Computed values

Crystal & Space group & Case & expt. & Method & Remark & Result \\
\hline
KLiTlP & R3m & - & - & HSE06 & - & enthalpy of formation -0.4 eV/atom \\
MoPt2 & Immm & - & a = 2.765, b = 3.938, c = 8.296 Å (diffraction, on the paper's own axes) & r2SCAN & - & unit-cell edge length a 2.757 Å; unit-cell edge length b 3.957 Å; c-axis length 8.307 Å; density ρ 17.81 g/cm^3; average nearest-neighbor distance ⟨d$_{NN}$⟩ 2.728 Å; shortest Mo–X distance (X in the first shell) 2.757 Å \\
CoNiP & P4/nmm & +3% equibiaxial strain in (100), other strain components zero & - & MACE-MPA-0 (machine-learned potential) & - & E$_{strain}$ 26.81 meV per atom; average in-plane stress (σ$_{xx}$ + σ$_{yy}$)/2 (tensile > 0) 12.16 GPa \\
C$_{10}$H$_{12}$P$_{2}$O$_{8}$S$_{2}$ & P$\bar{1}$ & - & - & HSE06+D3(BJ) & - & computed E$_{g}$ (direct) 4.321 eV \\
BaSrTl2I6 & R3 & - & - & mBEEF & - & directionally averaged hole effective mass (harmonic mean) 1.156 m₀; median energy of optical transitions 6.490 eV \\
VSCl & C2/m & -2.4% uniaxial strain along [010] & - & PBEsol+DMFT & - & largest screened d-shell local moment in the paramagnetic phase 0.643 μB; maximum instantaneous local moment of a d shell 1.881 μB; m*/m$_{band}$ 1.805 \\
Sc$_{2}$PdSi$_{2}$ & C2/m & - & - & PBEsol & - & volume per atom 17 A^3/atom \\
MnO$_{2}$ & Pnnm & (001) plane strained biaxially by +0.5% & - & PBEsol & - & magnetization M 0.0 μ_B/atom \\
Nb$_{2}$Co$_{7}$ & C2/m & P = 15 GPa & - & PBEsol & doubtful & magnetization M 0.4 μ_B/atom \\
Mg2Pb3S3Se2 & Imm2 & +2% biaxial strain in the (001) plane & - & HSE06 & - & unit-cell edge length a 4.099 Å; unit-cell edge length b 5.973 Å; c-axis length 20.37 Å; density ρ 6.155 g/cm^3; average nearest-neighbor distance ⟨d$_{NN}$⟩ 2.765 Å; shortest Pb–X distance (X in the first shell) 2.823 Å \\
CoGa2S4 & I-4 & spins up-up-down & - & LDA+U & - & magnetization M 0.1 μ_B/atom \\
C$_{4}$H$_{5}$N$_{3}$Se & P$\bar{1}$ & P = 3 GPa & - & r2SCAN+D3(BJ) & - & lowest zone-center optical phonon frequency (negative if imaginary) 50.69 cm^-1 \\